Computed values

We ran PBEsol on ErIr2Si2(1 0 0) surface (No. 139) (4.0-Å-thick slab) and found that its surface formation energy is 2.2 J m⁻².
We ran r2SCAN+D3(BJ)-ATM on a P<sub>V</sub><sup>0</sup> center in CrVO4-type O<sub>4</sub>PV (Cmcm, No. 63) (36-atom cell) (remark: not the ground state) and found that its M<sub>tot</sub> per cell is 10 Bohr magnetons and its highest spin magnetic moment among all atomic sites is 1.662 Bohr magnetons.
When a Pb<sub>Mg</sub> center in cubic AgMgSr<sub>2</sub> (Fm-3m, No. 225) (1 in 8) is calculated with r2SCAN+SOC, the density of electronic states g(E) within roughly 0.4 eV on either side of the Fermi level is 0.751 states/eV per atom.
We ran r2SCAN on A-site-ordered perovskite Al<sub>4</sub>Mn<sub>3</sub>O<sub>12</sub>Y (remark: not the ground state) and found that its highest spin magnetic moment among all atomic sites is 3.477 Bohr magnetons, its VRH Poisson's ratio is 0.237, its longitudinal sound speed in the polycrystalline material is 9.274 km s⁻¹, its polycrystalline shear wave velocity is 5.444 km s⁻¹ and its Debye temperature derived from elastic moduli is 857.4 K.
When monoclinic As<sub>3</sub>P<sub>5</sub>Te<sub>6</sub> (Pm, No. 6) is calculated with rev-vdW-DF2, the E<sub>f</sub> is 0.1 eV/atom.
We ran HSE06 on trigonal Al<sub>2</sub>O<sub>9</sub>Sr<sub>3</sub>Ta (P-3m1, No. 164) and found that its density of electronic states g(E) within roughly 0.4 eV on either side of the Fermi level is 0.293 states/eV per atom.
We ran PBEsol on a Sb<sub>Si</sub> center (site 7 of 11) in monoclinic C<sub>3</sub>Si<sub>11</sub> (Cm, No. 8) (1 in 33) and found that its density of electronic states g(E) within roughly 0.4 eV on either side of the Fermi level is 0.219 states/eV per atom.
When a neutral Se-on-S antisite (site 1 of 5) in Hg2Zn6S5Se3 (R3m) (48-atom cell, from the pure elements) is calculated with optPBE-vdW (remark: doubtful: it includes the strain energy of another functional's geometry), the ΔE<sub>f</sub> is 0.2 eV.
When Sr3SiO (Pnma) is calculated with LDA, the theoretical max. energy gap near E<sub>F</sub> is 0.246 eV and the theoretical energy gap between occupied and unoccupied states is 0.246 eV. Measurements on it find an optical gap of 0.84 eV (from a Tauc plot for a direct gap, at room temperature, by diffuse reflectance, on a pressed powder).
When Fr2NaAsBr6 (Fm-3m) is calculated with r2SCAN, the theoretical energy gap is 2.7 eV.
When a V<sub>Sb</sub><sup>0</sup> center (next to 10 Ti) in monoclinic Sb<sub>5</sub>Ti<sub>10</sub>Zn (C2, No. 5) (32-atom cell) is calculated with LDA (remark: doubtful: the average over energy may be far from the value at the Fermi level itself, and can even change the other way), the density of electronic states g(E) within roughly 0.4 eV on either side of the Fermi level is 1.075 states/eV per atom.
When an Ag<sub>i</sub><sup>0</sup> center in monoclinic AgCl<sub>3</sub>K (C2/c, No. 15) (30-atom cell) is calculated with HSE06 (remark: doubtful), the M<sub>tot</sub> per cell is 1 Bohr magnetons.
We ran PBEsol on a Mg<sub>Ga</sub> center (site 3 of 3) in monoclinic AlGa<sub>3</sub>P<sub>2</sub>Sb<sub>2</sub> (Pm, No. 6) (1 in 12) and found that its theoretical energy gap between occupied and unoccupied states is 0.000 eV.
When an Al<sub>Ge</sub> center in tetragonal GeLa<sub>2</sub>MoO<sub>8</sub> (I-4, No. 82) (1 in 5) is calculated with HSE06 (remark: doubtful: it includes the strain energy of another functional's geometry), the substitution energy is -0.1 eV.
When tetragonal HfMoPdTi (P4mm, No. 99) is calculated with mBEEF, the atomic volume is 17 Å3/atom.
When the (110) surface of TaNbWMo (P4mm) (11.3 Å film) is calculated with r2SCAN, the average nearest-neighbor distance is 2.742 angstrom, the separation of the film's two opposite outermost atomic planes is 9.062 angstrom and the separation of the closest pair of atoms is 2.716 angstrom.
When a (11-20)-oriented film of BeS<sub>2</sub>Zn (about 7 Å thick ({110} on the underlying cubic axes), with O for the outermost S) is calculated with HSE06, the E<sub>vac</sub> − E<sub>VBM</sub> is 6.7 eV.
When rhombohedral ordered In<sub>0.5</sub>Al<sub>0.5</sub>Te (R3m, No. 160) is calculated with PBEsol, the bulk modulus K is 41 GPa.
When Cd3Zn2SeTe2S2 (Pm) is calculated with Hartree-Fock, the theoretical energy gap is 7.4 eV.
We ran PBEsol on a (100)-oriented orthorhombic GaLa<sub>2</sub>Ni<sub>2</sub> surface (Cmmm, No. 65) (9.8 Å film) and found that its work function Φ is 3.1 eV.
We ran HSEsol on the (010) surface of Ag4Al5 (P-1) (8.5 Å film) and found that its theoretical energy gap is 0.0 eV.
We ran r2SCAN+D3(BJ) on a S<sub>Se</sub><sup>0</sup> center in rhombohedral Bi<sub>4</sub>S<sub>2</sub>Se (R-3m, No. 166) (28-atom cell) and found that its average outward breathing displacement of the defect's nearest neighbours is -0.046 angstrom and its largest atomic shift in the host crystal is 0.072 angstrom.
When tetragonal FeIr<sub>2</sub>Ti<sub>3</sub> (P4/mmm, No. 123) is calculated with TASK, the density of electronic states g(E) within roughly 0.2 eV on either side of the Fermi level is 0.558 states/eV per atom.
We ran PBEsol on tetragonal Au<sub>4</sub>In (I4/m, No. 87) and found that its bulk modulus K is 148 GPa.